pseudowollastonite-type SrGeO3 in C2/c
functional: DFT-r2SCAN
V/N: 16 Å³/atom
experiment: volume 15.91 Å³/atom (293 K, diffraction)

Al<sub>0.5</sub>Mn<sub>0.5</sub>B<sub>2</sub> in No. 191, random solid solution
functional: DFT-r2SCAN
V/N: 8 Å³/atom

Zn<sub>0.125</sub>Mg<sub>0.875</sub>GeO<sub>3</sub> in No. 148, random solid solution
functional: DFT-r2SCAN
V/N: 10 Å³/atom

MoOF<sub>2</sub> in No. 71
functional: r2SCAN+U+rVV10
V/N: 13 Å³/atom

Cu<sub>4</sub>NiGe<sub>2</sub>S<sub>7</sub> in No. 5
functional: DFT-r2SCAN
V/N: 18 Å³/atom

W<sub>0.872</sub>Hf<sub>0.128</sub>S<sub>2</sub> in No. 160, random solid solution
functional: r2SCAN+rVV10
remark: The semilocal gap was 0.10 eV narrower at other k-points than at the end members' valleys, so the gap is too wide by about that
V/N: 18 Å³/atom

La0.1Y0.9NbO4 in C2/c, random alloy
functional: DFT-r2SCAN
V/N: 12 Å³/atom

Ge<sub>5</sub>F<sub>12</sub> in No. 14
functional: r2SCAN+rVV10
V/N: 14 Å³/atom
experiment: volume 15.12 Å³/atom (diffraction)

Ge<sub>0.867</sub>Hg<sub>0.133</sub>Te in No. 160, random solid solution
functional: r2SCAN+rVV10
V/N: 27 Å³/atom

Mo0.641Sn0.359S2 in R3m, random alloy
functional: r2SCAN+rVV10
V/N: 20 Å³/atom

yttrium oxide iodide in No. 129
functional: r2SCAN+rVV10
V/N: 24 Å³/atom

USeCl in No. 2
functional: r2SCAN+rVV10
V/N: 29 Å³/atom

BaLaRh in No. 166
functional: r2SCAN+rVV10
V/N: 37 Å³/atom

Y<sub>2</sub>Mo<sub>1.75</sub>Ti<sub>0.25</sub>O<sub>7</sub> in No. 88, random solid solution
functional: r2SCAN+U
V/N: 12 Å³/atom

Zn<sub>0.633</sub>Pd<sub>0.367</sub>S in No. 216, random solid solution
functional: DFT-r2SCAN
remark: The cell didn't keep the structure that is given, since its atoms lie 0.35 Å (rms) from their sites and it was strained by 6%, so its values are those of a distorted form
V/N: 19 Å³/atom

VTeS in No. 156
functional: r2SCAN+rVV10
V/N: 22 Å³/atom